First-principles data

Calculations on the (11-20) surface of MgHgS2 in R3m (6.1 Å film) with DFT-LDA yield an E$_{vac}$ − E$_{VBM}$ of 6.04 eV.
Calculations on a neutral P vacancy (next to 3 Al and 1 Ga) in GaAl4P5 in Imm2 (30-atom cell) with DFT-LDA (remark: doubtful: the moment doesn't fit the electron count, so bands are partly filled on this k-mesh) yield a total spin magnetic moment of the cell of 0.886 μ_B and a maximum local spin moment of 0.214 μ_B.
With PW91, we obtain for a neutral La vacancy in CaCu5-type LaNi$_5$ (36-atom simulation cell) an average DOS within approximately ±0.4 eV of the Fermi level of 1.209 states/eV per atom, a spin polarisation of the electronic states near the Fermi level of -34.12 % and a maximum local spin moment of 0.424 μ_B.
With r2SCAN meta-GGA, we obtain for ordered Zr$_{0.5}$Ti$_{0.5}$O$_2$ in I4$_1$/a, #88 (remark: doubtful: the cell and its end members may not have kept one structure) a mixing energy relative to ZrO$_2$ and TiO$_2$ in the P42/nmc structure of -61.41 meV per atom.
With HSE06@PBE, we obtain for a hexagonal GaP(11$\bar{2}$0) slab (film 3.9 angstroms in thickness) a calculated direct band gap of 2.793 eV. In experiments on GaP (P63mc), the band gap is 2.19 eV (nanostructure, film, 10 K, photoluminescence excitation).
With DFT (PBE), we obtain for a neutral O self-interstitial in ordered CuAl$_{0.5}$Ga$_{0.5}$O$_2$ in P$\bar{3}$m1, #164 (32-atom simulation cell) a calculated largest eigenvalue gap in the neighborhood of the Fermi level of 0.535 eV and a calculated E$_{LUMO}$ − E$_{HOMO}$ of 0.000 eV. In the lab, undoped CuAl0.5Ga0.5O2 (alloy, R-3m) shows a band gap of 2.84 eV (optical absorption).
With DFT (PBE), we obtain for a substitutional Sb impurity at the Ge site (4-fold site) in Ge$_3$C in C2/m, #12 (Sb doping level: 8.33%) an average DOS within approximately ±0.4 eV of the Fermi level of 0.166 states/eV per atom.
With DFT (PBE), we obtain for an intermetallic PdAu(11$\bar{2}$0) slab in R$\bar{3}$m, #166 (film 7.2 angstroms in thickness) a mean NN distance of 2.776 Å, a slab thickness between the outermost nuclei of 5.680 Å and a shortest nearest-neighbor distance of 2.729 Å.
Calculations on a neutral Fe vacancy in epsilon-FeSi in P2$_1$3, #198 (silicon-rich, 32 atoms/cell) with DFT-LDA (remark: doubtful: it includes the strain energy of another functional's geometry) yield an E$_f$ of 0.29 eV.
With r2SCAN+SOC, we obtain for a substitutional Sb impurity at the Ge site in WGeSi in I4mm, #107 (1/9 substitution) an average DOS within approximately ±0.4 eV of the Fermi level of 0.173 states/eV per atom.
With HSE03, we obtain for ordered Ge$_{0.375}$Si$_{0.625}$ in Cm, #8 a calculated band gap of 0.47 eV.
With HSE06@PBE, we obtain for an ordered Sn$_{0.5}$Ge$_{0.5}$O$_2$(010) slab in P2$_1$2$_1$2, #18 (film 5.1 angstroms in thickness) a calculated direct band gap of 2.239 eV.